Simulation summary

According to PBEsol, Mg2CdHgSe4 in I-42m has a bulk modulus B of 49 GPa.
According to WC, Cu5Si in P-62m has a near-Fermi-level density of states (DOS, window half-width ≈ 0.2 eV) of 0.306 states/eV per atom.
At the r²SCAN level, AuGeAs in R3m (at the lattice parameters of AuSiAs) shows a wavenumber of the lowest-lying optical phonon at the Brillouin zone centre (negative if imaginary) of 66.84 cm-1, a direction-averaged optical dielectric constant of 11.88 and a long-wavelength refractive index n∞ averaged over polarisation directions of 3.447.
At the PBEsol level, HfTiCu intermetallic in I4mm (-1.5% strain applied along the [100] axis) shows a near-Fermi-level density of states (DOS, window half-width ≈ 0.2 eV) of 0.582 states/eV per atom, a Fermi-surface average of vF of 3.468 10⁵ m/s, an E_strained − E_unstrained of 1.610 meV atom⁻¹ and a uniaxial stress σ (positive in tension) of -2.165 GPa.
According to r²SCAN, Ag₅AlF₈ (silver aluminum fluoride) in C2/m has an effective mass of electrons of 0.53 m0.
According to MACE-MPA-0 (machine-learned potential), PdAg₇ intermetallic in Fm3̄m has a bulk modulus B of 92 GPa.
According to HSE06, BaNiCl₆ (barium nickel chloride) in R3̄m has a formation enthalpy of -1.27 eV per atom.
At the MS-B86bl level, C49 ZrSi₂ (+1.5% strain applied along the [100] axis) shows a mean atomic volume of 16.8 Å³/atom. Measurements on unstrained ZrSi2 (Cmcm) find a volume of 16.79 Å³/atom (diffraction).
According to RS-DDH, BaNaSF in P4/nmm has a theoretical band-gap energy of 5.34 eV.
According to LDA, Ti₂GeN in R3̄m has a near-Fermi-level density of states (DOS, window half-width ≈ 0.2 eV) of 0.606 states/eV per atom and a Fermi-surface average of vF of 4.157 10⁵ m/s.
At the HSE06+BSE level, anatase HfO₂ (at p = 3 GPa) shows an exciton binding energy (lowest direct state) of 0.555 eV.
At the LDA level, Sc₃Ru₂Cu intermetallic in P4/mmm shows a near-Fermi-level density of states (DOS, window half-width ≈ 0.2 eV) of 0.607 states/eV per atom.